## Li3MnO2F2 (Cmmm)
r2SCAN+U results
formation energy per atom: -2.65 eV/atom

## YCdO2Cl (P2/m)
r2SCAN+U results
volume per atom: 16.9 Å³ per atom

## KCrO2 (I-42d)
r2SCAN results
formation energy per atom: -1.93 eV/atom

## Ni4GeSi3 (Pm)
r2SCAN results
magnetic moment: 0.00 μB per atom

## Li3LaCrN3 (P-31m)
r2SCAN results
calculated direct band gap: 0.70 eV

## Ta2NS2 (R-3m)
r2SCAN+rVV10 results
remark: the magnetic order is undecided
magnetic moment: 0.19 μB per atom

## VRu3 (P63/mmc)
r2SCAN results
magnetic moment: 0.08 μB per atom

## Ca2HgTeO6 (P-1)
PBEsol results
calculated direct band gap: 1.60 eV

## NiV2O6 (C2/c)
r2SCAN+U results
remark: the magnetic order is undecided
magnetic moment: 0.22 μB per atom

## ScMgHg2 (Fm-3m)
r2SCAN results
volume per atom: 20.5 Å³ per atom

## KAl(SO4)2 (P-3m1)
r2SCAN results
volume per atom: 13.5 Å³ per atom
measured: KAl(SO4)2 (P321): volume = 12.72 Å³/atom (diffraction)

## TlLuSe2 (R-3m), start: r²SCAN
GW (G0W0@r2SCAN) results
calculated electronic band gap: 1.88 eV